DFT-r2SCAN gives β-Li3PO4 a bulk elastic modulus of 77 GPa. DFT-r2SCAN gives Lu2MnFeO6 [P21/c] a heat of formation of -2.88 eV per atom. r2SCAN+rVV10 predicts that F2 O1 Pb1 Zn1 [Cmcm] has a computed energy gap of 3.12 eV. r2SCAN+rVV10 predicts that Ag1 Cl5 Cs4 [C2] has a D_calc of 4.24 g/cc and a cohesive energy E_c of 3.28 eV per atom. DFT-r2SCAN predicts that Na2CaCdSb2 [Pmc21] has a heat of formation of -0.75 eV per atom. DFT-r2SCAN gives Li2 N2 Zr1 [P-3m1] a mean atomic volume of 10.1 Å³/atom. r2SCAN+U+rVV10 predicts that Br3 K1 Mn1 [I4/mcm] has a computed energy gap of 3.90 eV. DFT-r2SCAN gives Cs1 Cu1 F4 [I4/mcm] a D_calc of 3.84 g/cc, an energy above the lowest-energy combination of other phases of 62 meV per atom and a cohesive energy E_c of 3.49 eV per atom. r2SCAN+rVV10 predicts that B3 O4 S3 Si2 [C2/m] has a D_calc of 2.48 g/cc, an energy above the lowest-energy combination of other phases of 20 meV per atom and a cohesive energy E_c of 5.85 eV per atom. DFT-r2SCAN predicts that Au2 Mg1 Nb1 Sn2 [I-42d] has a mean atomic volume of 21.8 Å³/atom. r2SCAN+rVV10 predicts that Br9 Cs3 Sc2 [R-3m] has a D_calc of 4.31 g/cc, an energy above the lowest-energy combination of other phases of 25 meV per atom and a cohesive energy E_c of 3.78 eV per atom. In experiments on Cl4 Pb1 (C2/c), the volume is 30.40 Å³/atom (150 K, diffraction). DFT-PBE gives Cl4 Pb1 [P21/m] a mean atomic volume of 34.6 Å³/atom. DFT-r2SCAN predicts that La2 Os7 [R-3m] (NSP calculation) has a D_calc of 16.28 g/cc, a cohesive energy E_c of 7.00 eV per atom and a Fermi-level density of states of 1.44 per eV per atom. DFT-r2SCAN gives Li7Ag [Cmmm] a heat of formation of -0.05 eV per atom. Measurements on Mo2 N1 (phase not stated) find a formation enthalpy of -19.5 kcal/mol (298.15 K, combustion calorimetry). DFT-PBE gives Mo2 N1 [Pnnm] a heat of formation of -0.27 eV per atom. vdW-DF3-opt2 gives Br1 O1 Tl1 [R-3m] a computed smallest direct bandgap minus fundamental bandgap of an isolated layer of 0.00 eV, an ionisation energy of a free-standing layer of 7.22 eV, a vacuum level difference across the freestanding monolayer of 0.00 eV, a computed band gap increase from bulk to freestanding monolayer of 0.56 eV and an isolated-layer net areal moment density m/A of 0 μB per nm². DFT-r2SCAN predicts that As1 Ga4 Hf4 Lu1 [Pmmn] has a D_calc of 10.68 g/cc, an energy above the lowest-energy combination of other phases of 26 meV per atom, a cohesive energy E_c of 5.20 eV per atom and a Fermi-level density of states of 0.37 per eV per atom. r2SCAN+rVV10 predicts that Pb3 Se1 Te2 [P-3m1] has a heat of formation of -0.54 eV per atom. DFT-r2SCAN gives C1 N2 Nb1 Ta5 [Cm] a shear modulus G of 136 GPa and a Young modulus of 353 GPa. optB86b-vdW gives Pd1 Se2 Tl2 [Pbam] a magnetic moment of 0.00 Bohr magnetons per atom. DFT-r2SCAN gives Cd4 O1 Ti2 [P-3m1] a magnetic moment of 0.00 Bohr magnetons per atom. r2SCAN+rVV10 predicts that In2 Te3 [Pnnm] has a magnetic moment of 0.00 Bohr magnetons per atom. DFT-r2SCAN predicts that As1 I3 Ra3 [Pmmm] has a mean atomic volume of 51.1 Å³/atom. diffusion Monte Carlo on cohesion (with LDA's fixed nodes) predicts that Al1 C1 O1 Sc1 [P63mc] has a DMC cohesive energy of 6.42 eV per atom. DFT-HSE06 predicts that Zn3ScN3 [P63/mmc] has a computed energy gap of 1.86 eV. DFT-r2SCAN predicts that Cs2 Pb1 Sb4 Zn3 [C222] has a magnetic moment of 0.00 Bohr magnetons per atom. r2SCAN+D4 predicts that B1 F2 O2 Sb1 [P4bm] has a heat of formation of -2.20 eV per atom. DFT-r2SCAN predicts that Co1 Ga8 V1 [Pm-3m] has a magnetic moment of 0.00 Bohr magnetons per atom. DFT-HSE06 predicts that Cs3AuSn4 [P-4m2] has a computed direct band gap of 1.00 eV. r2SCAN+U predicts that Mo2 O13 V3 [C2/m] has a D_calc of 4.09 g/cc and an energy above the lowest-energy combination of other phases of 121 meV per atom. DFT-r2SCAN predicts that Be8 Si4 Te3 Zr9 [Cm] has a heat of formation of -0.76 eV per atom. DFT-PBE gives Mg7 Y1 [Cmcm] a heat of formation of -0.05 eV per atom.